Computed values

crystal, space group, system, theory, remark, result, experimental value
FeSr2BaO5, -, "(010) surface slab, film thickness ~12 Å, plane indexed on the ordered lattice, Se replacing the outermost O atoms", vdW-DF-cx, -, magnetic moment 0.43 μB per atom, -
cubic TaTiSr2O6, Fm-3m, "neutral strontium antisite on the titanium site (Sr_Ti), supercell size: 40 atoms, reference: pure elements", r2SCAN meta-GGA, doubtful, formation energy 5.01 eV, -
monoclinic Sn3Ge2S5Se5, Cm, -, r²SCAN+D3(BJ)-ATM, -, calculated band gap 0.56 eV, -
Cu2GeS3, Cmc21, -, DFT-LDA, -, calculated smallest direct gap 0.442 eV, "Cu2GeS3 (Cc): band gap = 1.65 eV (powder, 295 K, quantum-efficiency edge)"
orthorhombic AlCoTi(001) surface, Cmcm, 6.0 Å thick layer, HSE12s, -, work function 4.21 eV, -
monoclinic RhCu2Se4(001) surface, P2/m, 11.4 Å thick layer, PBEsol+DMFT, -, largest lasting moment of a d shell in the paramagnet 0.023 μB; largest instantaneous moment of a d shell 1.189 μB; mass enhancement of the quasiparticles 1.015, -
L12 MnPt3, Pm-3m, -, DFT (PBEsol), doubtful, spin polarisation near the Fermi level 38.52 %, -
AlInPt4Y2, -, "(10-10) surface slab, ~8 Å thick, outermost Pt replaced by Co", MS0, -, density of states within about 0.2 eV of the Fermi level 0.503 states/eV per atom; spin polarisation near the Fermi level -0.38 %; largest spin moment on one atom 1.838 μB, -
SnHg3Se4, I-42m, "Cu substituting for Sn, 1 in 4", HSE06 hybrid DFT, -, substitution energy -0.64 eV, -
trigonal Th2N2S(11-20) surface, P-3m1, 12.0 Å thick layer, HISS+SOC, -, calculated smallest direct gap 2.683 eV, -
monoclinic Si6C5Ge, Pm, -, r²SCAN-L, -, density of states within about 0.4 eV of the Fermi level 0.083 states/eV per atom, -
tetragonal Pb2Lu(101) surface, I4/mmm, 3.6 Å thick layer, MS-B86bl, -, work function 3.84 eV, -
K2NiF4-type distrontium titanate, -, "substitutional ruthenium on the titanium site (Ru_Ti), 1-in-5 replacement", HSE06 hybrid DFT, doubtful: it includes the strain energy of another functional's geometry, substitution energy 6.58 eV, -
orthorhombic IrLa3O7, Cmcm, -, N12, -, density of states within about 0.4 eV of the Fermi level 0.357 states/eV per atom; spin polarisation near the Fermi level -55.98 %; largest spin moment on one atom 1.065 μB, -
Sc7BiTe2Se2, P1, far pair, vdW-DF3-opt1, doubtful: it includes the strain energy of another functional's geometry, interaction energy of the pair (negative for attraction) -2.071 eV, -
trigonal niobium(II) sulfide, P3m1, "substitutional hafnium on the niobium site (Hf_Nb), 1-in-18 replacement", DFT (PBEsol), -, density of states within about 0.4 eV of the Fermi level 0.572 states/eV per atom, -